First-principles data

r2SCAN predicts that Co₂Ni₃Pt₅Cu₆ (P1) (P1 order with 41% unlike pairs) has a volume of 13 Å³ per atom.
HSE06+BSE gives ordered Mg₂Si₀.₅Ge₀.₅O₄ (F4̄3m) (+1.5% biaxial strain in the (001) plane) a BSE refractive index at 589 nm of 1.792.
r2SCAN predicts that ordered AlAs₀.₄Sb₀.₆ (R3m) has a computed minimum direct band gap of 0.819 eV.
r²SCAN+D3(BJ) predicts that SeO2 (P42/mbc) (+2.25% shear strain between [110] and [001]) has an absorption edge at α = 10 μm⁻¹ of 4.396 eV, a R at 589 nm of 13.26 %, a real refractive index (589 nm) of 2.145, an Im(ñ) at 589 nm of 0.000, a real refractive index (193 nm) of 1.953 and an Im(ñ) at 193 nm of 1.233. In the lab, unstrained SeO2 (P42/mbc) shows a refractive index of 1.76 (at 589 nm).
PBEsol predicts that SrLaAgSe₃ (C2/m) has a volume of 27 Å³ per atom.
LDA gives K₂Na₂PoTe (P4/nmm) a bulk modulus of 21 GPa.
rMS-RPBEl gives IrNi₅ (P6̄2m) (+0.75% biaxial strain in the (0001) plane) a N(E) within ~0.2 eV of E_F of 1.301 states/eV per atom, a near-E_F spin polarization of -57.50 % and a largest atomic spin magnetic moment of 0.805 μ_B.
RPA@r²SCAN gives W₂CoNi₂Si₄ (P3m1) a formation enthalpy of 0.1 eV/atom.
MACE-MPA-0 (machine-learned potential) predicts that RhAg₃Cu₄ (I4/mmm) has a volume of 15 Å³ per atom.
MACE-MPA-0 (machine-learned potential) gives Cs₃In₃As₂ (R3̄m) an arithmetic mean of the Voigt and Reuss shear moduli of 8.24 GPa, an isotropic Young's modulus in the Voigt–Reuss–Hill (VRH) scheme of 20.66 GPa, an elastic modulus C11 of 27.92 GPa, an elastic modulus C12 of 12.36 GPa, an elastic modulus C13 of 7.13 GPa and an elastic modulus C33 of 19.97 GPa.
BEEF-vdW gives TlSe-type In₀.₅Ga₀.₅Se (+0.8% uniaxial strain along [110]) an elastic strain energy of 0.128 meV atom⁻¹ and a uniaxial normal stress (compression negative) of 0.227 GPa.
rVV10 predicts that CO₂ phase III has a ΔE (vs. P42/mnm phase) of 0.60 meV atom⁻¹.
HSE06 predicts that Pb2ZnSTe2 (I4/mmm) has a computed minimum direct band gap of 1.603 eV.
r2SCAN predicts that Fe₆Pd₅Ni (Immm) has a N(E) within ~0.4 eV of E_F of 0.630 states/eV per atom, a near-E_F spin polarization of -59.02 % and a largest atomic spin magnetic moment of 3.230 μ_B.
r2SCAN predicts that MoPO₅ (C2/c) (at 8 GPa) (remark: doubtful) has a shortest center-to-vertex distance in the P coordination polyhedron of 1.514 angstrom.
HSE06 gives ordered BeSnP₁.₅Sb₀.₅ (C2) a CBM effective mass of 0.34 mₑ.
AM05 predicts that SnCl₂F (I4/mmm) has a formation enthalpy of -1.4 eV/atom.
r2SCAN gives alpha-TeVO₄ (+0.5% biaxial strain in the (100) plane) a longest V bond length in the first coordination shell of 2.080 angstrom and a lattice strain Δd/d_0 of the (100) planes of -0.365 %.
PBEsol gives PbHfO3 (R3c) an absorption edge at α = 10 μm⁻¹ of 3.429 eV, a R at 589 nm of 20.02 %, a real refractive index (589 nm) of 2.620, an Im(ñ) at 589 nm of 0.000, a real refractive index (193 nm) of 2.306 and an Im(ñ) at 193 nm of 1.980.
r2SCAN gives a freestanding sheet of ScSbSe₃ (-0.8% biaxial strain in its plane) (remark: doubtful) an EA of 5.1 eV.
r2SCAN gives Nb2Ti3V4 (P-3m1) a cell length a of 4.668 angstrom, a c of 7.441 angstrom, a density of 6.305 g/cm³ and a longest V bond length in the first coordination shell of 2.829 angstrom.
LDA predicts that Ba2LaSbO6 (R-3) (-1% biaxial strain in the (0001) plane) has a CBM effective mass of 0.62 mₑ.
SevenNet-0 (machine-learned potential) gives MgV₄Co₅ (P4/mmm) an elastic modulus C44 of 52.72 GPa and a Voigt-Reuss-Hill Poisson ratio ν_VRH of 0.413.
GFN1-xTB (tight binding) gives ordered ZrSe₂.₅S₀.₅ (Pm) (remark: doubtful: the gap is so narrow that the bands may be inverted) a hole effective mass (harmonic mean over directions) of 1.147 mₑ.
r2SCAN gives SnTiO3 (R-3c) a formation enthalpy of -2.4 eV/atom.
r²SCAN+rVV10 predicts that Ga₂S₃ (R3̄m) (at 4.5 GPa) (remark: doubtful: the gap is so narrow that the bands may be crossed or inverted) has a computed energy band gap of 0.1 eV. As measured, Ga2S3 (α) at ambient pressure has a band gap of 3.42 eV (77 K, transmission and reflectivity).
PBEsol predicts that CoAuAgIn (I4̄m2) (at 3 GPa) has a cell length a of 4.521 angstrom, a c of 6.146 angstrom, a density of 12.65 g/cm³, a mean NN distance of 2.733 angstrom, a shortest center-to-vertex distance in the In coordination polyhedron of 2.733 angstrom and a longest In bond length in the first coordination shell of 3.197 angstrom.
HSE06 predicts that Hf₆MnAsP (P6̄) (no spin) (remark: doubtful: it includes the strain energy of another functional's geometry) has a total energy relative to the ferromagnetically initialized calculation of 683.6 meV per Mn atom.
N12 predicts that URhGa (P-62m) has a magnetic moment of 0.6 μ_B/atom. In experiments on it, the saturation moment per atom is 0.39 μB (1.8 K, spontaneous magnetisation along c).
AM05 predicts that FeAl6Ge2 (P-62m) has a N(E) within ~0.2 eV of E_F of 0.285 states/eV per atom.
PBEsol predicts that HfZrSnO₆ (I4mm) has a hole effective mass (harmonic mean over directions) of 0.886 mₑ.
vdW-DF3-opt2 gives ordered Hf₀.₅Zr₀.₅S (Pmma) a volume of 17 Å³ per atom.